Simulation summary

PET-MAD-S 1.6 (machine-learned potential) run on rhombohedral HfSnO4 in R-3m, 7.5 GPa finished: mean atomic volume = 10.5 Å3/atom
SevenNet-0 (machine-learned potential) run on cubic NbNiSi in F-43m finished: mean atomic volume = 15.1 Å3/atom
PET-OMAD-S (machine-learned potential) run on orthorhombic GaB2N3 in Imm2, -1.6% biaxial strain parallel to (001) finished: mean atomic volume = 7.2 Å3/atom
PET-MAD-S 1.6 (machine-learned potential) run on rhombohedral NaMo6Se8 in R-3, -1.2% biaxial strain parallel to (0001) finished: mean atomic volume = 21.0 Å3/atom [observed: unstrained NaMo6Se8 (R-3): volume = 20.66 Å³/atom (300 K, diffraction)]